Simulation summary

crystal, symmetry, case, theory, remark, result, experiment
CdLa₂O₂, No. 139, -, r2SCAN meta-GGA, -, elastic constant C33 66.30 GPa; elastic constant C44 13.19 GPa; Poisson's ratio (Hill) 0.314; polycrystalline P-wave velocity 3.800 km s⁻¹; transverse wave speed cT in a polycrystalline solid 1.977 km s⁻¹; Debye temperature from elastic wave velocities 232.1 K, -
Zn₂LaBaGe₂, No. 164, -, SevenNet-l3i5 (machine-learned potential), without LO-TO splitting, highest phonon wavenumber at q = 0 (without LO–TO splitting) 190 cm⁻¹, -
ZrHgAg₂Te₄, No. 121, -, r2SCAN meta-GGA, -, ΔHf -0.38 eV atom⁻¹, -
BiNa₂AgBr₆, No. 146, -, r2SCAN+D3(BJ)-ATM, -, volume 30.1 Å^3/atom, -
Rb₄SnGe₃Sb₂Bi₂, No. 8, -, r2SCAN meta-GGA, -, bulk elastic modulus 25 GPa, -
BaMg2Cu2, I4/mmm, +1.5% uniaxial strain along [001], DFT (PBEsol), doubtful, strain energy 0.485 meV per atom, -
GaAuY, No. 194, -, MACE-MPA-0 (machine-learned potential), -, bulk elastic modulus 83 GPa, -
Cs₃TeO₄F, No. 215, -, DFT (PBEsol), -, static dielectric constant κ 8.6, -
La5Si, Cmmm, -, HSE06 hybrid DFT, -, calculated bandgap 0.00 eV, -
ScSrSb, No. 129, -, PET-OMAD-S (machine-learned potential), -, volume 28.9 Å^3/atom, -
SrCaBeP2, Cmc21, -, HSE06 hybrid DFT, -, calculated direct band gap 1.776 eV, -
Ga3AlNAs3, Pm, -0.5% biaxial strain in the (001) plane, r2SCAN meta-GGA, without LO-TO splitting, highest phonon wavenumber at q = 0 (without LO–TO splitting) 523 cm⁻¹, -
MnIrCoGe, F-43m, at 6 GPa, r2SCAN-L, -, calculated bandgap 0.00 eV, -
Ba₄Se₂BrCl₃, No. 8, -, DFT (PBEsol), -, static dielectric constant κ 10.1, -
RuV₃, No. 71, -, MS-PBEl, -, volume 13.2 Å^3/atom, -
wurtzite BP, No. 186, under uniaxial strain of +3% in the [112̄0] direction, DFT (PBEsol), without LO-TO splitting, highest phonon wavenumber at q = 0 (without LO–TO splitting) 796 cm⁻¹, "unstrained BP (zinc blende, F-43m): highest zone-centre phonon 794 cm⁻¹ (300 K, Raman scattering)"